DFT-r2SCAN run on Cd3Hg3Se2Te3S (Cm) finished: volume = 31.5 Å³ per atom
DFT-r2SCAN run on orthorhombic AlLaZn (Imm2, no. 44), (001) in-plane biaxial strain of -2% finished: volume = 22.5 Å³ per atom
DFT-PBEsol run on orthorhombic Au2InY2 (Cmmm, no. 65) finished: volume = 22.9 Å³ per atom
DFT-r2SCAN run on tetragonal CuMgNaSe4Sn (I-4, no. 82) finished: volume = 26.6 Å³ per atom
HISS run on orthorhombic MnPSe (Pmn2_1, no. 31) finished: volume = 14.2 Å³ per atom
PET-OMat-S (machine-learned potential) run on NbMo4 (Fmmm) finished: volume = 16.3 Å³ per atom
PET-OMAD-S (machine-learned potential) run on tetragonal Al2Ir3Mo (P4/mmm, no. 123) finished: volume = 13.8 Å³ per atom
DFT-HSE06 run on orthorhombic Li3NbSe2Te2 (Cmm2, no. 35) finished: volume = 33.6 Å³ per atom
AM05 run on trigonal B3P2Sb (P3m1, no. 156), (0001) in-plane biaxial strain of -1.5% finished: volume = 13.2 Å³ per atom
rSCAN run on Mg2ZrN2 (P-3m1), -3% uniaxial strain along [0001] finished: volume = 13.3 Å³ per atom
GFN1-xTB (tight binding) run on monoclinic CSi6Sn (Pm, no. 6), (100) in-plane biaxial strain of -1.5% finished: volume = 19.1 Å³ per atom
MS1 run on trigonal BaO6PtTe (P312, no. 149) finished: volume = 15.7 Å³ per atom
DFT-r2SCAN run on Gd3ZrO (P-4m2) (remark: doubtful: the cells may be in different spin or electronic states, so their differences needn't come from the stated change) finished: volume = 23.6 Å³ per atom
DFT-r2SCAN run on A15 Zr3Au (Pm-3n) finished: volume = 20.9 Å³ per atom; vs lab value: volume 20.64 Å³/atom (diffraction)
DFT-r2SCAN run on rhombohedral BaSrTe2 (R-3m, no. 166), ε_[11-20] = +3%, uniaxial finished: volume = 41.3 Å³ per atom
DFT (LDA) run on chalcopyrite copper indium diselenide (I-42d, no. 122) finished: volume = 23.3 Å³ per atom; vs lab value: volume 24.30 Å³/atom (293 K, diffraction)
DFT-PBEsol run on monoclinic C2Ta2TiW (Pm, no. 6) finished: volume = 13.0 Å³ per atom
SevenNet-l3i5 (machine-learned potential) run on monoclinic Cu2MgSe3SnTe (Cm, no. 8) finished: volume = 26.2 Å³ per atom
DFT-r2SCAN run on orthorhombic Ag2PdPt5 (Immm, no. 71) finished: volume = 15.6 Å³ per atom
DFT-r2SCAN run on MgCuIn (I4mm) finished: volume = 18.0 Å³ per atom
DFT-r2SCAN run on MgHg2Zn2O5 (R3m) finished: volume = 13.7 Å³ per atom
MACE-MPA-0 (machine-learned potential) run on orthorhombic AgH2I4Rb (I222, no. 23) finished: volume = 36.3 Å³ per atom
DFT-PBEsol run on CdSe (P63/mmc) finished: volume = 22.6 Å³ per atom; vs lab value: CdSe (P63mc): volume 28.05 Å³/atom (diffraction)
r²SCAN+SOC run on LaYV2O8 (I-4m2) finished: volume = 14.2 Å³ per atom